Calculated properties

| formula | space group | case | method | remark | ΔH_f [eV atom⁻¹] | measured |
|---|---|---|---|---|---|---|
| AlPO4 | Pnma | - | LDA | - | -2.87 | AlPO4 (P3221): formation enthalpy = -1734 kJ/mol (298.15 K, HF solution calorimetry of Juza et al.) |
| Ca₂MnNbO₆ | P4/mmm | - | GGA-PBE | - | -2.62 | - |
| Na₂Mg₂GeSe | Pmm2 | - | PW91 | - | -0.44 | - |
| Y₄As₂O₃ | P-6m2 | - | TPSS | doubtful: it includes the strain energy of another functional's geometry | -2.43 | - |
| AgP₂VSe₆ | C2 | - | r2SCAN+rVV10 | doubtful: it includes the strain energy of another functional's geometry | -0.37 | - |
| AuGaSeTe | I2₁2₁2₁ | - | GGA-PBEsol | - | -0.22 | - |
| LiSb₂GaSe₅ | P3m1 | - | PW91 | doubtful: it includes the strain energy of another functional's geometry | -0.45 | - |
| SrCu₃Mn₄O₁₂ | Im-3 | - | PBE+U | - | -1.71 | - |
| Cu6MgO4 | P63mc | - | MACE-MPA-0 (machine-learned potential) | - | -0.51 | - |
| Ti₂SiGe | P2/m | - | GGA-PBE | - | -0.47 | - |
| CdGa₂SnO₆ | P-6m2 | - | PBEsol+D3(BJ) | doubtful: it includes the strain energy of another functional's geometry | -1.30 | - |
| MoWTe₄ | P-6m2 | - | LDA | doubtful: it includes the strain energy of another functional's geometry | -0.19 | - |
| LiScO₂ | P-6m2 | - | GGA-PBE | - | -2.92 | - |
| MoReTe4 | P-6m2 | - | vdW-DF-cx | - | 0.04 | - |
| CrMn3O6 | R3 | - | GGA-PBE | - | -1.65 | - |
| Ga3Ge2 | P4/mbm | - | PET-OMat-S (machine-learned potential) | - | 0.17 | - |
| Pb2SnTiO6 | P4/mmm | - | GGA-PBE | - | -1.85 | - |
| Hg5S4Se | R3m | - | PET-MAD-S 1.6 (machine-learned potential) | - | -0.23 | - |
| Ba₃Ti₂SnO₉ | Cmmm | - | RPBE | - | -2.72 | - |
| LuYO₃ | P3m1 | - | MACE-MPA-0 (machine-learned potential) | - | -3.70 | - |
| TiMoC | P3m1 | - | GGA-PBE | - | -0.49 | - |
| PtZn2 | Fm-3m | - | MACE-MPA-0 (machine-learned potential) | - | -0.36 | - |
| h-ScN | P63/mmc | - | GGA-PBE | - | -1.83 | ScN (Fm-3m): formation enthalpy = -75 kcal/mol (298 K) |
| Na₂Cu₂SeTe | P4mm | - | LDA | - | -0.52 | - |
| MnGeO₃ | R3c | - | RPBE | doubtful: it includes the strain energy of another functional's geometry | -1.33 | - |
| VMo7N8 | P3m1 | - | optB88-vdW | doubtful: it includes the strain energy of another functional's geometry | -0.88 | - |
| Na₄Au₃ | Cmmm | - | rev-vdW-DF2 | doubtful: it includes the strain energy of another functional's geometry | -0.23 | - |
| Hf₂SSe₃ | P-3m1 | P-3m1 order with 25% unlike pairs | PBE+D3(BJ) | - | -1.43 | - |
| MgIn₃ | P4/mmm | started as Cmmm | PBE+D3(BJ) | - | -0.05 | - |
| Zn₂SbAsO₇ | C2/m | - | revPBE | doubtful: it includes the strain energy of another functional's geometry | -1.12 | - |
| Ga₄AlP₂Sb₃ | R3m | - | LDA | - | -0.17 | - |
| AuGaO₂ | P4/mmm | - | r²SCAN | doubtful: it includes the strain energy of another functional's geometry | -0.49 | - |